Computed values

Experimentally, GeSe (Pnma) has an electron affinity of 4.27 eV (ionisation energy less the band gap). Calculations on a freestanding sheet of α-GeSe (layer number N = 1) with DFT (LDA) yield an electron affinity of 3.68 eV.

Calculations on the (100) GeSi5 surface in Imm2 (hydrogen-terminated film, 7.8 Å thick) with LAK yield an electron affinity of 3.16 eV.

Calculations on the (11-20) Pb3S2Se surface in P-3m1 (4.2 Å thick film) with rev-vdW-DF2 yield an electron affinity of 3.18 eV.

With DFT-PBE, we obtain for the (110) HfS4Sn surface in Imma (5.1 Å thick film) an electron affinity of 4.99 eV.

With DFT-PBE, we obtain for the (11-20) Li2NbO6Ta surface in R-3 (7.8 Å thick film) an electron affinity of 4.20 eV.

With DFT-PBE, we obtain for the (11-20) CuScTe2 surface in P3m1 (8.5 Å thick film) an electron affinity of 3.95 eV.

With PBE+D3(BJ), we obtain for the (11-20) As3In4Sb surface in P3m1 (4.4 Å thick film) an electron affinity of 3.35 eV.

Experimentally, PbS (Fm-3m) has an electron affinity of 4.6 eV (300 K). Calculations on the (001) surface of galena (PbS) in Fm-3m (9.0 Å film) with DFT-PBE yield an electron affinity of 3.44 eV.

Calculations on a sheet of PbSnS2 in Amm2 (1 layer) with rVV10 (remark: doubtful) yield an electron affinity of 2.81 eV.

Calculations on the (010) orthorhombic Br3CsPb surface (6.8 Å thick film) with DFT (LDA) yield an electron affinity of 2.41 eV.

Measurements on LiNbO3 (R3c) find an electron affinity of 1.5 eV. Calculations on the (11-20) ferroelectric LiNbO3 surface (5.1 Å thick film) with DFT-PBE yield an electron affinity of 2.67 eV.

As measured, OSn (P4/nmm) has an electron affinity of 3.8 eV (printed film about 4 nm thick, UPS). With rVV10, we obtain for a freestanding sheet of OSn in Pmn2_1 (2L) an electron affinity of 3.23 eV.

With DFT-r2SCAN, we obtain for the (100) α-F2HK surface in I4/mcm (8.4 Å thick film) an electron affinity of 0.85 eV.

Calculations on the (11-20) surface of Ga3AlAs3Sb in P3m1 (10.3 Å film) with DFT-PBE yield an electron affinity of 3.95 eV.

With PBE+D3(BJ), we obtain for a freestanding sheet of Pt2Se3Te in P3m1 (layer number N = 1) (remark: doubtful) an electron affinity of 4.55 eV.

Calculations on a sheet of AlGaCl6 in C2 (1 layer) with DFT-r2SCAN yield an electron affinity of 3.86 eV.